Calculated properties

At the r2SCAN meta-GGA level, Ga<sub>2</sub>AuLiO<sub>4</sub> [#164] shows a ΔE<sub>f</sub> of -1.75 eV per atom.
According to r2SCAN meta-GGA, LiZr2Ta2C3O2 [R-3m] has a magnetization M of 0.00 μB per atom.
At the r2SCAN meta-GGA level, AlAu<sub>2</sub>MgTh [#129] shows a density ρ of 10.55 g/cm³, a ΔE vs. competing phases of 49 meV/atom, a cohesive energy of 4.26 eV per atom and a total density of states (TDOS) at E<sub>F</sub> of 0.68 per eV per atom.
At the HSE06 hybrid DFT level, Ir<sub>2</sub>YO<sub>6</sub> [#162] shows a computed minimum direct band gap of 0.92 eV, a density ρ of 8.50 g/cm³ and a ΔE vs. competing phases of 99 meV/atom.
At the PBEsol ΔSCF, scaled to measurement level, delta-strontium metasilicate shows a predicted lowest Ce³⁺ 4f → 5d excitation energy of 3.72 eV.
According to r2SCAN meta-GGA, Hf4Sn2N3 [P-3m1] has a ΔE<sub>f</sub> of -1.26 eV per atom.
According to r2SCAN meta-GGA, TlGaThSe4 [P4/nbm] has a magnetization M of 0.00 μB per atom.
At the r²SCAN+rVV10 level, PdCs<sub>6</sub>I<sub>4</sub> [#167] shows a ΔE<sub>f</sub> of -1.25 eV per atom.